Formation energy, by material and method

Th2S3 (Pnma)
- calculated, r2SCAN0: -2.361 eV/atom
- calculated, PBE0: -2.2 eV/atom
- calculated, DFT (r2SCAN): -2.229 eV/atom
- calculated, DFT (PBEsol): -2.037 eV/atom
- calculated, MACE-MPA-0 (a learned potential that was trained on PBE), at its own relaxed structure and not DFT's: -1.949 eV/atom
- experiment: -1083.7 kJ/mol, or -2.2464 eV/atom (formation enthalpy, 298 K)

ordered inverse spinel Zn2TiO4
- calculated, DFT (PBE): -2.112 eV/atom
- calculated, DFT (r2SCAN): -2.358 eV/atom
- calculated, hybrid DFT (HSE06): -2.28 eV/atom
- calculated, SevenNet-l3i5 (machine-learned potential): -2.108 eV/atom
- calculated, DFT (PBEsol): -2.193 eV/atom
- experiment: -1649.8 kJ/mol, or -2.4427 eV/atom (formation enthalpy, tetragonal, 298 K)

α-CdSO4 (Pmn21)
- calculated, DFT (PBEsol): -1.443 eV/atom
- calculated, hybrid DFT (HSE06): -1.442 eV/atom
- calculated, DFT (LDA): -1.669 eV/atom
- calculated, SevenNet-0 (machine-learned potential): -1.399 eV/atom
- calculated, DFT (r2SCAN): -1.533 eV/atom
- experiment: -222 kcal/mol, or -1.604 eV/atom (formation enthalpy, 298 K)
- experiment: -933.4 kJ/mol, or -1.612 eV/atom (formation enthalpy, single crystal, 298 K)

CaHPO4 (P-1)
- calculated, DFT (r2SCAN): -2.556 eV/atom
- experiment: -435.2 kcal/mol, or -2.696 eV/atom (formation enthalpy, 298 K)
- experiment: -1820 kJ/mol, or -2.695 eV/atom (formation enthalpy, triclinic, 298 K)
- experiment: -1814.4 kJ/mol, or -2.6864 eV/atom (formation enthalpy, single crystal, 298 K)

monoclinic Li2ZrO3
- calculated, DFT (LDA): -3.037 eV/atom
- calculated, PBE0: -2.855 eV/atom
- calculated, hybrid DFT (HSE06): -2.84 eV/atom
- calculated, DFT (r2SCAN): -2.957 eV/atom
- calculated, DFT (PBE): -2.749 eV/atom
- experiment: -1762 kJ/mol, or -3.044 eV/atom (formation enthalpy, 298 K, Kubaschewski's thermochemical tables)

CrSi2-type NbGe2
- calculated, PET-MAD-S 1.6 (machine-learned potential): -0.33 eV/atom
- calculated, DFT (PBEsol): -0.448 eV/atom
- calculated, DFT (r2SCAN): -0.33 eV/atom
- experiment: -20.8 kcal/mol, or -0.301 eV/atom (formation enthalpy, 298 K)

FeB-type YPt (Pnma)
- calculated, PBE+D3: -1.227 eV/atom
- calculated, hybrid DFT (HSE06): -1.381 eV/atom
- calculated, MACE-MPA-0 (machine-learned potential): -1.261 eV/atom
- calculated, DFT (PBE): -1.267 eV/atom
- calculated, DFT (PBEsol): -1.23 eV/atom
- experiment: -208 kJ/mol, or -1.078 eV/atom (formation enthalpy, powder, direct synthesis calorimetry at 1473 K)

brownmillerite Sr2Fe2O5 (Ima2)
- calculated, DFT (r2SCAN): -2.388 eV/atom
- calculated, r2SCAN+U+rVV10: -2.425 eV/atom
- calculated, r2SCAN+U: -2.415 eV/atom
- calculated, DFT (PBE): -2.047 eV/atom
- calculated, r2SCAN+rVV10: -2.438 eV/atom
- experiment: -509.6 kcal/mol, or -2.455 eV/atom (formation enthalpy, 298 K)

Sm2Mo3O12 (Pba2)
- calculated, r2SCAN+U: -2.613 eV/atom
- experiment: -4276 kJ/mol, or -2.607 eV/atom (formation enthalpy, orthorhombic)

CuBr2 (C2/m)
- calculated, r2SCAN+D4: -0.421 eV/atom
- calculated, DFT (LDA): -0.622 eV/atom
- calculated, r2SCAN+U+rVV10: -0.453 eV/atom
- calculated, DFT (r2SCAN): -0.442 eV/atom
- calculated, HSE06+D3: -0.401 eV/atom
- experiment: -141.8 kJ/mol, or -0.4899 eV/atom (formation enthalpy, 298.15 K)
- experiment: -141 kJ/mol, or -0.487 eV/atom (formation enthalpy)
- experiment: -141.42 kJ/mol, or -0.48857 eV/atom (formation enthalpy, 298 K)
- experiment: -139 kJ/mol, or -0.48 eV/atom (formation enthalpy, 298 K)

stannite-type Cu2FeSnSe4
- calculated, DFT (PBE): -0.252 eV/atom
- calculated, SevenNet-l3i5 (machine-learned potential): -0.266 eV/atom
- calculated, DFT (PBEsol): -0.214 eV/atom
- calculated, DFT (r2SCAN): -0.358 eV/atom
- experiment: -254 kJ/mol, or -0.329 eV/atom (formation enthalpy, 298.15 K, calorimetry of direct synthesis from the elements)

CaH4P2O8 (P-1)
- calculated, DFT (r2SCAN): -2.08 eV/atom
- calculated, PBE0: -2.028 eV/atom
- calculated, r2SCAN+rVV10: -2.12 eV/atom
- experiment: -744 kcal/mol, or -2.15 eV/atom (formation enthalpy)
- experiment: -744.4 kcal/mol, or -2.152 eV/atom (formation enthalpy, 298 K)
- experiment: -3121.3 kJ/mol, or -2.1567 eV/atom (formation enthalpy, 298 K)

HgS (P3221)
- calculated, DFT (PBE): -0.161 eV/atom
- experiment: -58.2 kJ/mol, or -0.302 eV/atom (formation enthalpy, α (cinnabar), 298 K)

Zr3Si2 (P4/mbm)
- calculated, PET-OMat-S (machine-learned potential): -0.888 eV/atom
- calculated, PET-OMAD-S (machine-learned potential): -0.958 eV/atom
- calculated, DFT (r2SCAN): -0.928 eV/atom
- calculated, DFT (PBE): -0.903 eV/atom
- calculated, DFT (PBEsol): -0.961 eV/atom
- experiment: -385 kJ/mol, or -0.798 eV/atom (formation enthalpy, 298 K)

CdSO4·H2O (P21/c)
- calculated, DFT (r2SCAN): -1.388 eV/atom
- calculated, r2SCAN+rVV10: -1.428 eV/atom
- experiment: -296.26 kcal/mol for CdSO4(H2O)1, or -1.4275 eV/atom (formation enthalpy, 298 K)

La5Sb3 (P63/mcm)
- calculated, DFT (PBEsol): -1.024 eV/atom
- calculated, DFT (r2SCAN): -1.181 eV/atom
- calculated, DFT (PBE): -1.009 eV/atom
- calculated, PET-OMAD-S (machine-learned potential): -0.967 eV/atom
- calculated, SevenNet-l3i5 (machine-learned potential): -1.024 eV/atom
- experiment: -853.7 kJ/mol, or -1.106 eV/atom (formation enthalpy, 300 K, direct-reaction isoperibol calorimetry)